- Hg3Zn3S2Se4 (space group P3m1), neutral mercury antisite on the zinc site (site 3 of 3), 48-atom cell, from the pure elements: HSE06 energy of formation 1.22 eV
- NbRhCu4 (space group F-43m), iron-for-rhodium substitution, 1 in 4: PBEsol electronic DOS in a window of about ±0.4 eV centered on the Fermi energy 0.516 states/eV per atom, spin polarisation near the Fermi level -16.84 %, net spin magnetisation per cell 0.720 Bohr magnetons, maximum atom-resolved spin moment 1.859 Bohr magnetons
- Sc4HfAl2 (space group R-3m), (0001) surface plane, 7.3 Å film: PBEsol surface formation energy 1.29 J/m2
- Fe5Si2Ge (space group I4/mmm): LDA average volume per atom 10.3 Å³/atom
- ordered Ta0.5Nb0.5W (space group Fm-3m), (110) surface plane, 11.3 Å film: HSE06 electronic DOS in a window of about ±0.2 eV centered on the Fermi energy 0.662 states/eV per atom
- anatase TiO2 (space group I41/amd), (110) surface plane, 5.3 Å film: LAK electron affinity χ 4.25 eV; vs experiment: TiO2 (anatase, I41/amd): electron affinity = 4.1 eV (conduction band minimum relative to vacuum)
- Bi3InTe6 (space group Cm), Zr substituting for Bi (site 3 of 3), 1 in 9: MS0 (remark: doubtful) net spin magnetisation per cell 0.953 Bohr magnetons
- NbWIrO9 (space group P3): r2SCAN cell length a 5.377 Å, lattice parameter c 6.633 Å
- Sr2AlO3H (space group I4mm), gallium-for-aluminum substitution, 1 in 9: r2SCAN substitutional energy 2.96 eV
- MgAu14Al (space group P4/mmm), Cu substituting for Au (site 4 of 5), 1 in 28: r2SCAN electronic DOS in a window of about ±0.4 eV centered on the Fermi energy 0.303 states/eV per atom
- La2NiZnO6 (space group C2/m), neutral O vacancy (5-fold site), 40-atom cell: r2SCAN net spin magnetisation per cell 2 Bohr magnetons, maximum atom-resolved spin moment 0.707 Bohr magnetons
- ordered Ta0.1Nb0.9 (space group P4/mmm), (110) surface plane, 4.6 Å film: PBEsol surface formation energy 2.36 J/m2
- BaCaCdAs2 (space group Cmc21), potassium-for-barium substitution, 1 in 6: vdW-DF3-opt1 computed largest eigenvalue gap in the neighborhood of the Fermi level 0.657 eV, computed E_LUMO − E_HOMO 0.000 eV
- Hf4VGa3 (space group I4/mcm), (101) surface plane, 11.6 Å film: r2SCAN electronic DOS in a window of about ±0.2 eV centered on the Fermi energy 0.946 states/eV per atom
- Ag3AsS4 (space group I-42m): r2SCAN ρ 4.821 g/cm3, mean nearest-neighbour distance 2.331 Å, mean interatomic distance between silver and its 4 nearest neighbouring atoms 2.546 Å
- Cr2AlC (space group R3m), (11-20) surface plane, 7.0 Å film: PBEsol surface formation energy 2.92 J/m2
- ScMnAsO (space group P4/nmm), cadmium-for-scandium substitution, 1 in 8: PBEsol+DMFT largest screened d-shell local moment in the paramagnetic phase 2.167 Bohr magnetons, largest instantaneous d-shell magnetic moment 2.761 Bohr magnetons
- LaYO3 (space group P-6m2), arsenic-for-oxygen substitution, 1 in 18: HSE06 computed largest eigenvalue gap in the neighborhood of the Fermi level 1.586 eV, computed E_LUMO − E_HOMO 1.586 eV, net spin magnetisation per cell 1 Bohr magnetons, maximum atom-resolved spin moment 0.522 Bohr magnetons
- Hf3Zr3PdSb2 (space group P31m), neutral hafnium monovacancy, 27-atom cell: r2SCAN maximum displacement of a host atom from its unrelaxed position 0.257 Å
- SnPbSi4CGe5 (space group R3): r2SCAN average volume per atom 21.4 Å³/atom
- WRh2Cu, (100) film, about 8 Å thick ({110} on the underlying tetragonal axes), with Ag for the outermost Cu: HSE06 electronic DOS in a window of about ±0.2 eV centered on the Fermi energy 0.703 states/eV per atom
- Y2Ni6B, (111) thin film, about 9 Å thick (on the ordered crystal's own axes), with La for the outermost Y: HSE06 vacuum work function 2.92 eV
- BaIrGa6 (space group P4/mmm), neutral gallium monovacancy (next to 5 Ga), 32-atom cell, from the pure elements: vdW-DF-C09 (remark: doubtful: it includes the strain energy of another functional's geometry) energy of formation 1.36 eV
- Fe3Ge (space group Fm-3m): r2SCAN net magnetization 1.69 Bohr magnetons per atom; vs experiment: saturation moment per atom = 1.323 μB (saturation magnetisation)
- BaRhPdSb2 (space group P4/nmm), (100) surface, 4.7 Å film: optB88-vdW (remark: doubtful: it includes the strain energy of another functional's geometry) surface formation energy 0.74 J/m2
- ScPd5Te (space group P4/mmm): r2SCAN electronic DOS in a window of about ±0.4 eV centered on the Fermi energy 0.355 states/eV per atom
- CaAl2Te4 (space group I422), antimony-for-tellurium substitution, 1 in 16: PBEsol+D3 computed largest eigenvalue gap in the neighborhood of the Fermi level 0.955 eV, computed E_LUMO − E_HOMO 0.160 eV
- NiCr2S4 (space group Fd-3m), neutral sulfur monovacancy, 28-atom cell: PBEsol (remark: doubtful) electronic DOS in a window of about ±0.4 eV centered on the Fermi energy 0.539 states/eV per atom, spin polarisation near the Fermi level 59.08 %, net spin magnetisation per cell 18.12 Bohr magnetons, maximum atom-resolved spin moment 2.462 Bohr magnetons
- TiRu2Si (space group Fm-3m): HSE06 computed direct gap Eg,dir 1.249 eV
- AgCu2 (space group P3112): HSE06 computed bandgap energy 0.00 eV
- ZrNbGa (space group I4/mmm), (100) surface plane, 3.8 Å film: HSE12s computed bandgap energy 0.00 eV
- Ta3AgAu (space group I4mm): rev-vdW-DF2 electronic DOS in a window of about ±0.4 eV centered on the Fermi energy 0.606 states/eV per atom